Computed values

GeSe, sheet, two layers, turned 180°, Ge over a hollow | HSE06@PBE | calculated energy gap 1.68 eV
ordered Cd0.25Hg0.25Zn0.5S0.5Se0.5 (#156), 3/3 SL | r²SCAN | ρ 5.708 g/cm^3 | average distance from each atom to its closest neighbor 2.419 Å | unit cell dimension a 4.080 Å | unit cell dimension c 40.31 Å | mean separation ⟨d⟩ between mercury and its 4 closest neighbors 2.577 Å | mean separation ⟨d⟩ between cadmium and its 4 closest neighbors 2.560 Å
MgZnSi2S6 (P1), 1 + 1 superlattice | GLLB-SC (remark: doubtful) | electron band mass 0.58 m₀
Cr1 V1 (#221), 1/1 SL | LDA | volume 11.6 Å^3/atom
wurtzite CdSe | Stillinger-Weber (force field) | volume 27.7 Å^3/atom [experiment: volume = 28.05 Å³/atom (diffraction)]
InAl2As2P (P3m1) | r²SCAN | volume 23.8 Å^3/atom
As1 Mo2 O1 P1 (#10), 1/1 SL | GGA-PBEsol | volume 16.9 Å^3/atom
In1 N3 Si1 Zn1 (#9) | r²SCAN | unit cell dimension a 9.749 Å | cell length b 5.640 Å | unit cell dimension c 5.171 Å | ρ 5.848 g/cm^3 | average distance from each atom to its closest neighbor 1.847 Å | conventional unit cell angle β 90.08 deg
Bi2S3, sheet, two layers, parallel, S over Bi | r²SCAN+D3(BJ) | unit cell dimension a 4.009 Å | average distance from each atom to its closest neighbor 2.772 Å | thickness excluding van der Waals radii 16.11 Å | interlayer separation d (center to center) 9.502 Å
B1 Ga1 W1 (#63) | r²SCAN | calculated energy gap 0.00 eV
ZrSnS3Te (P1), 1 + 1 superlattice | GGA-PBEsol | reciprocal of the direction-averaged inverse hole effective mass 1.169 m₀
B2 Cd1 Li1 (#187), 3/3 SL | GGA-PBEsol | formation enthalpy 0.23 eV atom⁻¹
Fe1 Nb1 Ru1 Sc1 (#99) | GGA-PBEsol | electronic density of states near the Fermi level (within about 0.4 eV) 0.508 states/eV per atom | DOS spin polarization near E_F 14.21 %
In6PNAs4 (Pmm2), 2 + 2 superlattice | GGA-PBEsol | volume 25.2 Å^3/atom
Al2 Co1 Pt1 (#4) | LDA | electronic density of states near the Fermi level (within about 0.4 eV) 0.690 states/eV per atom | highest spin magnetic moment among all atomic sites 0.001 μ_B
Hg1 S2 Se2 Si1 Zn1 (#5), 1/1 SL | PET-OMAD-S (machine-learned potential) | Θ_D (elastic) 229.3 K